First-principles data

Ba2SrTi3O9 (barium strontium titanium oxide) (Pmm2, #25), strained +3% in shear between [100] and [001] by rigid-ion Morse (force field) (remark: doubtful) → energy relative to the unstrained cell 4.593 meV/atom, shear stress 3.903 GPa
rock-salt GeS (Fm-3m), at 5 GPa by PET-OMAD-S (machine-learned potential) → volume 17.9 Å³/atom; vs measured: GeS (Pnma) at ambient pressure: volume = 20.48 Å³/atom (diffraction)
RuPd2Co3Si3 (ruthenium palladium cobalt silicide) (Amm2, #38), strained +1.5% in shear between [001] and [100] by PET-OMat-S (machine-learned potential) → energy relative to the unstrained cell 0.849 meV/atom, shear stress 1.422 GPa
hcp elemental rhodium (P63/mmc, #194) by PBE → lattice constant a 2.724 Å, lattice constant c 4.385 Å, density 12.13 g/cm³, mean distance to the nearest neighbour 2.698 Å, shortest distance from Rh to its first shell of neighbours 2.698 Å, longest distance from Rh to its first shell of neighbours 2.724 Å; vs measured: Rh (ccp, Fm-3m): density = 12.41 g/cm³ (293 K)
CaF2 (Fm-3m), +1.5% uniaxial strain along [110] by PBE+D3(BJ) → volume 13.7 Å³/atom; vs measured: unstrained CaF2 (Fm-3m): volume = 13.59 Å³/atom (diffraction)
SnCuPF (P4/mmm, #123) by LAK → density of states within about 0.2 eV of the Fermi level 0.130 states/eV per atom
ZrSSe (C2) by PBEsol → formation energy -1.45 eV/atom
Zr2AlN MAX phase, (0001) in-plane biaxial strain of +2.4%, no out-of-plane cell relaxation by PET-MAD-S 1.6 (machine-learned potential) → energy relative to the unstrained cell 18.32 meV/atom, mean in-plane stress, positive in tension 7.034 GPa